Computed values

## ordered Sn₀.₂Si₀.₈C [No. 160], neutral Si vacancy (V(Si)) (site 2 of 4), 30-atom cell
DFT (PBEsol) results
average outward relaxation of the first-neighbor shell around the defect: 0.251 Å
maximum host-atom displacement: 0.300 Å

## CaZn2Sb2 [P-3m1]
MACE-MPA-0 (machine-learned potential) results
mean atomic volume: 26 Å3/atom
experiment: volume 25.50 Å³/atom (diffraction)

## GeSi₅ [No. 156], neutral Si vacancy (V(Si)) (site 7 of 10), 36-atom cell, Ge-rich
DFT (PBEsol) results
remark: doubtful: it includes the strain energy of another functional's geometry
energy of formation: 3.5 eV

## Al₂GaP₃ [No. 156], Pb dopant on an Al site (Pb(Al)) (site 2 of 2), 1 in 8
SevenNet-0 (machine-learned potential) results
ΔE_sub: 2.4 eV

## Al6Sb2PAs3 [P31m]
PET-MAD-S 1.6 (machine-learned potential) results
bulk elastic modulus: 63 GPa

## CdO [F-43m]
DFT (PBEsol) results
lattice parameter along the a axis: 5.066 Å

## Nb₂Se₃(010) [No. 11], 5.2 Å film
DFT (PBEsol) results
remark: doubtful: it includes the strain energy of another functional's geometry
γ_surf: 0.9 J/m2

## Hf₂S₃Se₃Zr, neutral Zr on the Hf site (Zr(Hf)) (next to 2 S and 4 Se) in a sheet, 27-atom cell
PBE0@PBE results
computed widest gap in the density of states around E_F: 2.379 eV
computed energy gap between occupied and unoccupied states: 2.379 eV

## MgO [Fm-3m], (001) surface, 12.6 Å film
hybrid DFT (HSE06) results
E_vac − E_VBM: 6.4 eV
experiment: MgO (Fm-3m): ionisation energy 6.7 eV (MIES)

## HfSSe [P3m1], sheet, 1 layer
PBE+D3(BJ) results
EA: 5.0 eV

## AgF₄Li [No. 14]
HSE06@PBE results
computed energy gap: 3.7 eV

## HfN₃Zr₂ [No. 164]
DFT (PBE) results
density of states within about 0.4 eV of the Fermi energy: 0.296 states/eV per atom

## InScSe₃ [No. 156]
DFT (LDA) results
hole conductivity effective mass (directional harmonic mean): 0.365 m0

## ordered Cd₀.₅Zn₀.₅Se(112̄0) [No. 156], 8.4 Å film
DFT (PBE) results
E_vac − E_VBM: 5.8 eV

## AgCo [No. 129]
PET-OMat-S (machine-learned potential) results
G_H: 38.83 GPa
Young's modulus E in the Hill approximation: 104.7 GPa
elastic stiffness coefficient c11: 169.8 GPa
elastic stiffness coefficient c12: 72.44 GPa
elastic stiffness coefficient c13: 103.8 GPa
elastic stiffness coefficient c33: 139.0 GPa

## pyrite-type CdSe₂(001), 13.5 Å film
DFT (PBE) results
computed energy gap: 0.6 eV